First-principles data

Task: estimate the rSCAN result for SnS (tin monosulfide) in P21/m.
Answer: computed minimum direct energy gap 1.028 eV
Measurements on SnS (α, orthorhombic) find a smallest direct gap of 1.3 eV.

Q: What does PBEsol give for Al2CuAgS4 in I-42m (pressurized to 15 GPa)?
A: The mean atomic volume is 16.9 Å3/atom.

Task: estimate the HSE06 result for Ag3K3SbAs in R3m.
Answer: mean atomic volume 30.4 Å3/atom

Q: What does PBEsol give for Co3RbO6 in C2/m ((010) in-plane biaxial strain of -2%)?
A: The total magnetic moment per atom is 0.20 Bohr magnetons per atom.

Q: What does MACE-MPA-0 (machine-learned potential) give for USbS in I4/mmm?
A: The mean atomic volume is 23.3 Å3/atom.

Q: What does PBEsol+DMFT give for C16H28CuN2O2 in C2/c ((100) in-plane biaxial strain of -1.5%)?
A: The largest persistent d-electron local moment in the paramagnet is 0.814 μB and the max. d-shell μ_inst is 0.924 μB.

Q: What does rev-vdW-DF2 give for Sn3WTe2S2Se4 in Pm?
A: The E_f is -0.23 eV per atom.

Q: What does N12 give for PdCo4Sc5 in P4/mmm ((001) in-plane biaxial strain of -2%) (remark: doubtful)?
A: The strain energy per atom is 8.508 meV per atom.

Task: estimate the r2SCAN result for Ta3Fe5 in R32.
Answer: reflectance (589 nm) 58.26 %, real part of the complex refractive index at 589 nm 3.939, k (589 nm) 3.655, real part of the complex refractive index at 193 nm 1.330 and k (193 nm) 2.616

Task: estimate the HSE06 result for ordered ZnSe0.2Te0.8 in Cm (+1% axial strain in the [001] direction).
Answer: computed minimum direct energy gap 2.057 eV

Q: What does HSE06 give for BaLaNiSbO6 in Cm?
A: The lattice parameter a is 9.828 angstrom, the lattice constant b is 5.685 angstrom, the cell parameter along the c axis is 5.718 angstrom, the ρ is 7.051 g/cm³, the average nearest-neighbour interatomic distance is 2.099 angstrom and the β angle of the conventional unit cell is 125.4 °.

Q: What does PBEsol give for Ga3Mn5 in I4/mcm?
A: The total magnetic moment per atom is 1.35 Bohr magnetons per atom.

Q: What does BEEF-vdW give for TiTa2Ge6 in C222 (+0.8% uniaxial strain along [001])?
A: The near-Fermi-level density of states (DOS, window half-width ≈ 0.2 eV) is 0.302 states/eV per atom and the σ (uniaxial, tension positive) is 2.592 GPa.

Task: estimate the r²SCAN+SOC result for Cr7V in I4/mmm (pressurized to 6 GPa).
Answer: near-Fermi-level density of states (DOS, window half-width ≈ 0.2 eV) 0.532 states/eV per atom

Task: estimate the PBEsol result for PtCo3Fe2 in P-3m1 (+2.4% uniaxial deformation along [0001], cell otherwise fixed).
Answer: near-Fermi-level density of states (DOS, window half-width ≈ 0.2 eV) 0.818 states/eV per atom, spin polarization near the Fermi level -56.93 %, largest on-site spin moment 2.672 μB, strain energy per atom 8.170 meV per atom and σ (uniaxial, tension positive) 9.405 GPa

Q: What does r2SCAN give for AlIn3N2As2 in Pm (lattice fixed to that of Ga3AlN2As2)?
A: The average nearest-neighbour interatomic distance is 2.097 angstrom.

Task: estimate the PET-MAD-S 1.6 (machine-learned potential) result for ordered Mg0.5Cd0.5Se in P-6m2.
Answer: elastic stiffness constant C44 23.66 GPa, Voigt-Reuss-Hill Poisson ratio ν_VRH 0.370, longitudinal sound velocity vl (polycrystalline) 3.934 km/s, transverse acoustic velocity vT in polycrystalline form 1.789 km/s and θD^el 202.3 K

Task: estimate the PET-OMAD-S (machine-learned potential) result for SnCdRb2Te4 in I-42m.
Answer: lowest zone-centre optic mode frequency (negative when imaginary) 34.93 cm⁻¹

Q: What does PBEsol give for Ag2V3TiZr6 in Cmmm (remark: doubtful)?
A: The total magnetic moment per atom is 0.03 Bohr magnetons per atom.

Q: What does WC give for rock-salt CsCl in Fm-3m?
A: The bulk elastic modulus is 14 GPa.
In experiments on CsCl (phase not stated), the bulk modulus is 18.2 GPa (adiabatic).

Q: What does LDA give for AlAgTi in P63/mmc?
A: The near-Fermi-level density of states (DOS, window half-width ≈ 0.2 eV) is 0.940 states/eV per atom, the isotropic shear modulus μ (Hill approximation) is 65.76 GPa, the E_VRH is 169.7 GPa, the elastic stiffness constant C11 is 254.0 GPa, the elastic stiffness constant C12 is 103.8 GPa and the elastic stiffness constant C13 is 78.75 GPa.

Task: estimate the rev-vdW-DF2 result for S (sulfur) in R-3m (pressurized to 1.5 GPa).
Answer: mean atomic volume 20.0 Å3/atom
Experiment gives S (Fddd) at ambient pressure a volume of 26.15 Å³/atom (293 K, diffraction).

Q: What does optB86b-vdW give for MgAt2 in I-42d (remark: doubtful: it includes the strain energy of another functional's geometry)?
A: The E_f is -0.96 eV per atom.

Q: What does PBEsol give for SnSi3CGe3 in P3m1?
A: The mean atomic volume is 19.8 Å3/atom.